Within DFT (PBE), PbCdSeTe (space group R3m) is found to have a unit-cell parameter a of 4.364 Å, a c-axis lattice parameter of 21.29 Å, a calculated density of 7.466 g cm⁻³, an average nearest-neighbour interatomic distance of 3.008 Å and a minimum interatomic distance of 2.930 Å. Within r2SCAN meta-GGA, the Co_Mg defect in magnesite (magnesium carbonate) (1 out of 8) is found to have a unit-cell parameter a of 4.638 Å, a c-axis lattice parameter of 14.87 Å, an avg. dopant–NN distance (6 neighbors) of 2.105 Å and a lattice volume change on a per-atom basis of 0.044 %. The Sn_In defect (next to 3 As and 1 P) in In2Ga2PAs3 (space group R3m) (1 out of 8) was studied in r2SCAN meta-GGA, where its unit-cell parameter a equals 4.144 Å, its c-axis lattice parameter equals 40.65 Å, its avg. dopant–NN distance (4 neighbors) equals 2.599 Å and its lattice volume change on a per-atom basis equals 1.027 %. TaCo2Ag (space group Fm-3m) was studied in DFT (PBE), where its unit-cell parameter a equals 6.033 Å, its calculated density equals 12.30 g cm⁻³, its average nearest-neighbour interatomic distance equals 2.612 Å and its minimum interatomic distance equals 2.612 Å. Within DFT (PBEsol), the Ni_Cu defect in Cu2In2SeS3 (space group C2) (1 out of 8) is found to have a unit-cell parameter a of 12.46 Å, a lattice constant b of 5.549 Å, a c-axis lattice parameter of 5.542 Å, an avg. dopant–NN distance (4 neighbors) of 2.240 Å and a lattice volume change on a per-atom basis of -0.402 %. Within DFT (PBE), TaNbN2 (space group P-6m2) is found to have a unit-cell parameter a of 2.956 Å, a c-axis lattice parameter of 11.57 Å, a calculated density of 11.46 g cm⁻³, an average nearest-neighbour interatomic distance of 2.233 Å and a minimum interatomic distance of 2.231 Å. The Cl_O defect in rutile-type ruthenium(IV) oxide (1 out of 16) was studied in DFT (PBEsol), where its unit-cell parameter a equals 4.535 Å, its c-axis lattice parameter equals 3.118 Å, its avg. dopant–NN distance (3 neighbors) equals 2.201 Å and its lattice volume change on a per-atom basis equals 3.857 %. B27 titanium monosilicide was studied in DFT (PBE), where its unit-cell parameter a equals 6.531 Å, its lattice constant b equals 3.650 Å, its c-axis lattice parameter equals 5.008 Å, its calculated density equals 4.226 g cm⁻³, its average nearest-neighbour interatomic distance equals 2.488 Å and its minimum interatomic distance equals 2.407 Å. As measured, it has a = 6.55, b = 3.64, c = 4.99 Å (published cell of synthetic TiSi, on the paper's own axes) and a density of 4.34 g/cm³ (orthorhombic, printed as specific gravity).